Simulation summary

We ran DD-RSH-CAM on BeZnCd₂S₄ (P4̄2m, tetragonal) and found that its calculated band gap is 3.46 eV.
When δ-NbNi₃ is calculated with DFT-r2SCAN, the calculated band gap is 0.00 eV.
When LiAgGa₂S₄ (I4̄2m, tetragonal) (+1.2% biaxial strain in the (001) plane) is calculated with HISS, the calculated band gap is 3.08 eV.
When BaSr₅Si₂O₁₀ (Fmm2, orthorhombic) (-2.4% biaxial strain in the (001) plane) is calculated with HISS+SOC, the calculated band gap is 6.12 eV.
We ran DFT-HSE06 on Cs₄BeBi₂ (R3̄m, rhombohedral) and found that its calculated band gap is 1.13 eV.
When MgZn3O4 (P-43m) (at 2 GPa) is calculated with PBEsol+D3(BJ), the calculated band gap is 1.29 eV. In experiments on Mg0.25Zn0.75O (alloy, wurtzite, P63mc), the band gap is 3.8 eV (film, 300 K, optical absorption).
We ran HSE06+D3(BJ) on Zr₂SSe₂Te (Cm, monoclinic) (-1.5% uniaxial strain along [010]) and found that its calculated band gap is 0.00 eV.
We ran DD-r2SCANH on ZnSiN₂ (R3m, rhombohedral) (+2.25% shear strain between [1-100] and [0001]) and found that its calculated band gap is 2.38 eV.
When Fr4BiAsSb4 (Fmm2) is calculated with DFT-HSE06, the calculated band gap is 0.64 eV.
We ran DFT-HSE06 on cubic pyrochlore Ca₂Ta₂O₇ (-1.5% uniaxial strain along [111]) and found that its calculated band gap is 3.75 eV.
When SrBi2O6 (P-31m) (+1.5% biaxial strain in the (10-10) plane) is calculated with DFT (LDA), the calculated band gap is 1.35 eV. As measured, unstrained SrBi2O6 (P-31m) has an optical gap of 1.93 eV (diffuse reflectance).
When Sc₂As (P4/nmm, tetragonal) is calculated with optB86b-vdW, the calculated band gap is 0.00 eV.